Computed values

r2SCAN+rVV10 predicts that A15 V₃Sn (Pm-3n, no. 223) (ε_[110] = -1.5%, uniaxial) has an atomic volume of 15 Å3/atom. When unstrained V3Sn (Pm-3n) is measured, the volume is 14.99 Å³/atom (diffraction).